Computed values

SrLa2Se4 (No. 122) / r²SCAN+rVV10 / volume 27.1 Å³ per atom
Ta3I7 (No. 205), no spin / rev-vdW-DF2 / volume 34.6 Å³ per atom [experiment: Ta3I7 (Cmce): volume = 34.08 Å³/atom (diffraction)]
YInBr4 (No. 88) / optB86b-vdW / energy of formation -1.42 eV per atom
Ba3Tm2S6 (No. 167) / DD-RSH-CAM (remark: 4f levels left out) / calculated band gap 3.80 eV
ScO(OH) (No. 31) / r²SCAN0 / calculated least direct gap 7.63 eV / density 3.46 g/cm³ / energy above competing phases 13 meV/atom [experiment: ScO(OH) (orthorhombic, Cmcm): density = 3020 kg/m³, or 3.02 g/cm³]
TlMn3Te4 (P63/mmc) / DFT (r2SCAN) / largest atomic moment 4.34 μB / magnetisation 0.23 T / size of the spin polarisation at Fermi level 68 % / lead of parallel spins over the best other order -22 meV per magnetic atom
Rb2PtO2 (No. 71), no spin / DFT (r2SCAN) / calculated band gap 1.82 eV
Ruddlesden-Popper SrLa2Al2O7 / r²SCANh / energy of formation -3.54 eV per atom
LaWMo3N5 (No. 99) / DFT (r2SCAN) / bulk modulus 251 GPa
LiNiSn (No. 63) / DFT (r2SCAN) / volume 15.8 Å³ per atom
TiCl3 (No. 5) / r²SCAN+U+rVV10 / largest atomic moment 0.80 μB / magnetisation 0.00 T / lead of parallel spins over the best other order -273.4 meV per magnetic atom
Rb2AgLuCl6 (No. 225) / hybrid DFT (HSE06) / calculated least direct gap 5.59 eV / density 3.68 g/cm³ / energy above competing phases -2 meV/atom
YFeN2 (No. 62) / the learned potential PET-OMATPES, at its own relaxed structure and not DFT's / volume in a learned potential, at its own relaxed structure 11.47 Å³ per atom / formation energy in a learned potential, at its own relaxed structures -0.953 eV per atom / energy above rivals in a learned potential, at its own relaxed structures 40 meV per atom
CaGe2Cl4 (No. 12) / HSEsol / energy of formation -1.18 eV per atom
Mg2ZnN2 (C2/m) / hybrid DFT (HSE06) / net moment 0.00 μB per atom
Cs2ZnSi (No. 63) / DFT (r2SCAN) / volume 38.1 Å³ per atom
Rb2FeI4 (No. 4) / r²SCAN+rVV10 / energy of formation -1.13 eV per atom
rucklidgeite (PbBi2Te4) (R-3m) / r²SCAN+rVV10 / volume 35.3 Å³ per atom
NaMnF4 (No. 14) / r²SCAN+rVV10 / calculated least direct gap 1.70 eV
Cs2ZnSn (No. 51) / hybrid DFT (HSE06) / calculated least direct gap 0.27 eV
PrPd2Bi2 (P4/nmm) / DFT (r2SCAN) (remark: 4f moments left out) / net moment 0.00 μB per atom
TiBeGe (No. 194) / DFT (r2SCAN) / density 5.40 g/cm³ / energy above competing phases 26 meV/atom / cohesive energy 4.58 eV/atom / states at Fermi level 0.22 per eV per atom
RbMn3CrO8 (No. 160) / r²SCAN+rVV10 / density 3.74 g/cm³ / energy above competing phases 18 meV/atom / cohesive energy 5.07 eV/atom
Cu2TiCl6 (R-3) / r²SCAN+rVV10 / volume 21.1 Å³ per atom
PmSmN2 (No. 166) / r²SCAN+rVV10 / energy of formation -1.78 eV per atom
MgAl2Te2Cl2 (No. 156) / r²SCAN+rVV10 / net moment 0.00 μB per atom
TbPd3Au4 (No. 93) / DFT (r2SCAN) (remark: 4f levels left out) / calculated band gap 0.00 eV
BaVHO2 (No. 63) / r²SCAN+U+rVV10 / volume 13.5 Å³ per atom
full-Heusler Co2ZrGa (Fm-3m) / DFT (r2SCAN) / net moment 0.00 μB per atom
Rb3KNa2P2 (No. 164) / DD-RSH-CAM with spin-orbit coupling / calculated excess of the least direct gap over the band gap by DD-RSH-CAM 0.00 eV
MgOsSi (No. 107) / hybrid DFT (HSE06) / calculated least direct gap 1.33 eV
Pb3ScAl3O6(PO4)2 (P321) / r²SCAN+rVV10 / energy of formation -2.63 eV per atom